DFT results

crystal, symmetry, case, method, volume per atom [Å3/atom], measured
AgCu8, I4/mmm, -, HSE06, 12.6, -
LaPtNiZn, R3m, -, r2SCAN, 19.6, -
KGeO6I, P312, uniaxial [1-100] strain of +1.2%, r2SCAN, 14.8, -
SO2, Pmc21, -, rVV10, 14.0, "SO2 (Aea2): volume 18.45 Å³/atom (143 K, diffraction)"